Simulation summary

Q: What does PBE give for half-Heusler TiNiSn ((001) biaxial strain, ε = +1.5%) (remark: without LO-TO splitting)?
A: The maximum zone-center phonon frequency (no LO-TO splitting) is 239 cm-1.
When unstrained TiNiSn (F-43m) is measured, the highest zone-centre phonon is 255 cm⁻¹ (Raman spectroscopy).

Q: What does PET-OMAD-S (machine-learned potential) give for CdZnAsI (R3m, no. 160) ((0001) biaxial strain, ε = -2%)?
A: The lowest zone-center optical phonon frequency (negative if imaginary) is 36.31 cm-1.

Task: estimate the PBEsol+D3 result for Mg3CdZn2O6 (Cm, no. 8) ((001) biaxial strain, ε = +1.2%).
Answer: theoretical energy gap 1.55 eV

Task: estimate the LDA result for WSnS3Se (P3m1, no. 156).
Answer: D(E) averaged from about 0.2 eV below to about 0.2 eV above E_F 0.217 states/eV per atom

Q: What does PBEsol give for InGaAlP3 (P3m1, no. 156)?
A: The heat of formation is -0.37 eV/atom.

Q: What does r2SCAN+rVV10 give for Ga3PO7 (R3m, no. 160)?
A: The theoretical lowest direct bandgap is 4.114 eV.

Task: estimate the PBE+U result for Gd4CoAl (F-43m, no. 216).
Answer: heat of formation -0.21 eV/atom

Task: estimate the SevenNet-0 (machine-learned potential) result for AlIn2GaO6 (R3, no. 146).
Answer: heat of formation -1.96 eV/atom

Q: What does PBE give for NiFe (R-3m)?
A: The D(E) averaged from about 0.2 eV below to about 0.2 eV above E_F is 0.904 states/eV per atom, the spin polarization near E_F is -60.86 %, the maximum site-projected spin moment is 2.571 Bohr magnetons and the structural energy difference relative to the C2/m form is 10.98 meV per atom.
When Fe0.5Ni0.5 (alloy, Fm-3m) is measured, the ordered moment is 2.54 μB (single crystal, for Fe, 300 K, disordered, neutron scattering).

Task: estimate the rev-vdW-DF2 result for TaWS2Se2 (P-6m2).
Answer: D(E) averaged from about 0.2 eV below to about 0.2 eV above E_F 0.480 states/eV per atom

Q: What does PBE give for Co4Pd (Cmcm, no. 63) (+1.5% [100] uniaxial strain)?
A: The net magnetic moment μ is 1.47 μ_B/atom.

Q: What does CHGNet 0.3.0 (machine-learned potential) give for Ba2TiO4 (I4/mmm, no. 139)?
A: The incompressibility is 88 GPa.

Task: estimate the PBE result for YNbO4 (P-4m2, no. 115) (remark: doubtful).
Answer: average electron effective mass 0.57 m_e

Task: estimate the PET-OMAD-S (machine-learned potential) result for MoRuN2 (P3m1).
Answer: average volume per atom 9.9 A^3/atom

Task: estimate the PBEsol result for MgNiTi2O6 (R3, no. 146) (at 2.5 GPa).
Answer: average volume per atom 9.9 A^3/atom

Q: What does PBEsol give for CaLaAlO4 (I4mm, no. 107) (constrained to the SrLaAlO4 lattice) (remark: without LO-TO splitting)?
A: The maximum zone-center phonon frequency (no LO-TO splitting) is 665 cm-1.